DFT results

| formula | symmetry | method | result | measured |
|---|---|---|---|---|
| C11H10F2O2 | P-1, no. 2 | r²SCAN+rVV10 shifted to the HSE06 gap | n_∞ 1.80; electronic part of the relative permittivity (ε_el) 3.25; refractive index at a wavelength of 589 nm 1.91; birefringence Δn at long wavelengths 0.586; birefringence Δn at 589 nm 0.766; energy at which direct absorption first reaches 1 per micrometre 3.36 eV | - |
| Np2CdCs2Se6 | C2/m, no. 12 | r²SCAN+rVV10 shifted to the HSE06 gap | n_∞ 2.31; electronic part of the relative permittivity (ε_el) 5.35; refractive index at a wavelength of 589 nm 2.52; birefringence Δn at long wavelengths 0.244; birefringence Δn at 589 nm 0.401; energy at which direct absorption first reaches 1 per micrometre 2.47 eV | - |
| W2K4OCl10 | I4/mmm, no. 139 | r²SCAN+U+rVV10 shifted to the HSE06 gap | n_∞ 2.02; electronic part of the relative permittivity (ε_el) 4.09; birefringence Δn at long wavelengths 0.624; birefringence Δn at 589 nm 0.605; energy at which direct absorption first reaches 1 per micrometre 1.81 eV; calculated E_onset − E_g 0.00 eV | - |
| Na5LiCo2(CO3)2(PO4)2 | P1 | r²SCAN+U shifted to the HSE06 gap | n_∞ 1.60; electronic part of the relative permittivity (ε_el) 2.55; refractive index at a wavelength of 589 nm 1.61; birefringence Δn at long wavelengths 0.074; birefringence Δn at 589 nm 0.077; ν_d 59 | - |
| Ga5CuSe8 | P-42m, no. 111 | r²SCAN shifted to the HSE06 gap | n_∞ 2.69; electronic part of the relative permittivity (ε_el) 7.23; refractive index at a wavelength of 589 nm 2.97; birefringence Δn at long wavelengths 0.089; birefringence Δn at 589 nm 0.200; energy at which direct absorption first reaches 1 per micrometre 1.66 eV | refractive index 2.62 (polycrystal, 295 K, Cauchy fit to ellipsometric refractive index), electronic permittivity 7 (polycrystal, 295 K, Sellmeier fit to ellipsometric refractive index) |
| Ca2AsPO7 | Cm | r²SCAN shifted to the HSE06 gap | n_∞ 1.65; electronic part of the relative permittivity (ε_el) 2.71; refractive index at a wavelength of 589 nm 1.66; birefringence Δn at long wavelengths 0.023; birefringence Δn at 589 nm 0.024; ν_d 65 | - |
| Cd2CaK2O4 | C2/m, no. 12 | r²SCAN shifted to the HSE06 gap | n_∞ 1.87; electronic part of the relative permittivity (ε_el) 3.50; refractive index at a wavelength of 589 nm 1.95; birefringence Δn at long wavelengths 0.218; birefringence Δn at 589 nm 0.258; energy at which direct absorption first reaches 1 per micrometre 2.73 eV | - |
| C14H13NO4S | P2_1, no. 4 | r²SCAN+rVV10 shifted to the HSE06 gap | n_∞ 1.77; electronic part of the relative permittivity (ε_el) 3.13; refractive index at a wavelength of 589 nm 1.81; birefringence Δn at long wavelengths 0.173; birefringence Δn at 589 nm 0.200; ν_d 25 | - |
| CrTl3Rb3Br8 | C2/m, no. 12 | r²SCAN+U+rVV10 shifted to the HSE06 gap | n_∞ 1.76; electronic part of the relative permittivity (ε_el) 3.10; refractive index at a wavelength of 589 nm 1.80; birefringence Δn at long wavelengths 0.041; birefringence Δn at 589 nm 0.045; ν_d 28 | - |
| elpasolite-type AgKCs2F6 | - | r²SCAN shifted to the HSE06 gap | n_∞ 1.62; electronic part of the relative permittivity (ε_el) 2.63; refractive index at a wavelength of 589 nm 1.67; ν_d 15; energy at which direct absorption first reaches 1 per micrometre 3.09 eV; calculated E_onset − E_g 0.00 eV | - |
| Sn2AgLaSe4 | P2/m, no. 10 | r²SCAN+rVV10 shifted to the HSE06 gap | n_∞ 3.54; electronic part of the relative permittivity (ε_el) 12.5; refractive index at a wavelength of 589 nm 4.75; birefringence Δn at long wavelengths 0.221; birefringence Δn at 589 nm 0.807; energy at which direct absorption first reaches 1 per micrometre 1.61 eV | - |
| SiS2 | C2, no. 5 | r²SCAN+rVV10 shifted to the HSE06 gap | n_∞ 2.13; electronic part of the relative permittivity (ε_el) 4.54; refractive index at a wavelength of 589 nm 2.21; birefringence Δn at long wavelengths 0.087; birefringence Δn at 589 nm 0.102; ν_d 21 | - |